Computed values

Crystal & Space group & System & Method & Result & experiment \\
\hline
CuPt-ordered InGaP2 & R3m & - & strained cells' levels (r2SCAN, without spin-orbit coupling) & electrons' deformation potential 5.9 eV & - \\
Ni4VO4(PO4)F2 & P21 & - & r2SCAN+U & free path beyond which half of the heat is carried at 300 K by the Boltzmann equation in r2SCAN+U 47.2 nm; share of the heat-carrying phonons' scattering that is by four-phonon collisions at 300 K by the Boltzmann equation in r2SCAN+U 5.8 % & - \\
Cs$_{4}$BeBi$_{2}$ & R$\bar{3}$m, #166 & temperature: 300 & r2SCAN+rVV10 & lattice thermal conductivity in its best direction at 300 K by the Boltzmann equation in r2SCAN 0.48 W/(m K); mean lattice thermal conductivity with one isotope of each element at 300 K by the Boltzmann equation in r2SCAN 0.48 W/(m K); share of the heat-carrying phonons' scattering that is by four-phonon collisions at 300 K by the Boltzmann equation in r2SCAN 17.6 %; free path beyond which half of the heat is carried at 300 K by the Boltzmann equation in r2SCAN 11.3 nm; lattice thermal conductivity along a at 300 K by the Boltzmann equation in r2SCAN 0.48 W/(m K); lattice thermal conductivity along b at 300 K by the Boltzmann equation in r2SCAN 0.48 W/(m K) & - \\
antiperovskite La3InO & Pm-3m & (111) surface & r²SCAN & surface energy 1.01 J/m² & - \\
TbB$_{3}$O$_{6}$ & C2/c, #15 & - & r²SCAN & volume 9.6 Å³ per atom & volume = 9.72 Å³/atom (293 K, diffraction) \\
LuSi3O & P-3m1 & - & r2SCAN+rVV10 & formation energy -1.39 eV per atom & - \\
AcPaO$_{4}$ & R$\bar{3}$m, #166 & - & HSE06 & computed least direct gap 5.15 eV & - \\
Ba$_{2}$WO$_{5}$ (100) surface & Pca2$_{1}$, #29 & - & r²SCAN & surface energy 0.74 J/m² & - \\
Ba2MgTe3 & Pnma & - & r²SCAN & volume 38.0 Å³ per atom & - \\
Na$_{2}$PbNiO$_{4}$ & I2$_{1}$2$_{1}$2$_{1}$, #24 & temperature: 300 & Boltzmann equation in PET-OMat, on a structure that the potential relaxed and DFT didn't & mean lattice thermal conductivity at 300 K by the Boltzmann equation in a learned potential 2.93 W/(m K); mean lattice thermal conductivity with one isotope of each element at 300 K by the Boltzmann equation in a learned potential 2.93 W/(m K); mean width of the phonons, as a share of their frequency, at 300 K by the Boltzmann equation in a learned potential 2.82 %; share of the lattice thermal conductivity that is tunnelling between modes at 300 K by the Boltzmann equation in a learned potential 20.57 %; share of the heat-carrying phonons' scattering that is by four-phonon collisions at 300 K by the Boltzmann equation in a learned potential 3.3 %; free path beyond which half of the heat is carried at 300 K by the Boltzmann equation in a learned potential 43.8 nm & - \\
SiS$_{2}$ & P4$_{2}$/nmc, #137 & - & HSE06 & net magnetic moment 0.00 μB per atom & - \\
Cu$_{2}$Ga$_{2}$Se$_{3}$S & C2, #5 & - & phonons at Γ and the response to a field (r2SCAN) & static permittivity, as AMSET was given it 11.3; polar phonon's effective energy 32 meV & - \\
Nd$_{2}$CdTe$_{4}$ & Fd$\bar{3}$m, #227 & temperature: 300 & Boltzmann equation in PET-OMat, on a structure that the potential relaxed and DFT didn't & share of the lattice thermal conductivity that is tunnelling between modes at 300 K by the Boltzmann equation in a learned potential 9.26 %; share of the heat-carrying phonons' scattering that is by four-phonon collisions at 300 K by the Boltzmann equation in a learned potential 11.1 %; free path beyond which half of the heat is carried at 300 K by the Boltzmann equation in a learned potential 45.0 nm; lattice thermal conductivity along a at 300 K by the Boltzmann equation in a learned potential 1.23 W/(m K); lattice thermal conductivity along b at 300 K by the Boltzmann equation in a learned potential 1.23 W/(m K); lattice thermal conductivity along c at 300 K by the Boltzmann equation in a learned potential 1.23 W/(m K) & - \\
AtI & Cmc2$_{1}$, #36 & - & r2SCAN+D4 & formation energy 0.05 eV per atom & - \\
W$_{3}$MoSe$_{8}$ & P$\bar{6}$m2, #187 & - & r2SCAN+rVV10 & volume 20.7 Å³ per atom & - \\
Cs2Rb4O & I4/mmm & - & r2SCAN, from the optical spectrum & plasma energy of the free electrons 2.27 eV & - \\
Hf$_{8}$C$_{3}$N$_{2}$ (110) surface & C2/m, #12 & - & r²SCAN & work function 3.39 eV & - \\
AgBi8Cu7O8S8 & Pm & no spin & r2SCAN+rVV10 & volume 16.3 Å³ per atom & - \\
BeGeN$_{2}$ & Pna2$_{1}$, #33 & - & strained cells' stresses (r2SCAN) & longitudinal modulus, as AMSET was given it 418 GPa & - \\
TaMo & Pm$\bar{3}$m, #221 & spin-orbit: if heavy & the bands' velocities (r2SCAN, with PBEsol's spin-orbit correction) & plasma energy in r2SCAN, with any correction for spin-orbit coupling 7.88 eV & - \\
Ca2YNi & Cmcm & - & r²SCAN & formation energy -0.17 eV per atom & - \\
YGeSbO6 & P312 & - & a learned potential, quasi-harmonic to first order, on a structure that the potential relaxed and DFT didn't & mean linear thermal expansion at 300 K by a learned potential 4.1 10⁻⁶/K; mean linear thermal expansion from 300 to 1000 K by a learned potential 5.3 10⁻⁶/K; mean Grüneisen parameter at 300 K by a learned potential 0.82; thermal pressure coefficient at 300 K by a learned potential 2.03 MPa/K; thermal expansion along a at 300 K by a learned potential 3.7 10⁻⁶/K; thermal expansion along b at 300 K by a learned potential 3.7 10⁻⁶/K & - \\
KHf4N5 & R-3m & - & r²SCAN & density 10.57 g/cm³; energy above competing phases 23 meV/atom; cohesive energy 6.73 eV/atom; states at Fermi level 0.15 per eV per atom & - \\
HfTaZnGa$_{4}$Ge & P2, #3 & - & r²SCAN & bulk modulus 128 GPa & - \\